DFT results

rhombohedral FeLaO₃
functional: MACE-MPA-0 (machine-learned potential)
volume: 13 Å³ per atom
experiment: FeLaO3 (Pnma): volume = 12.11 Å³/atom (diffraction)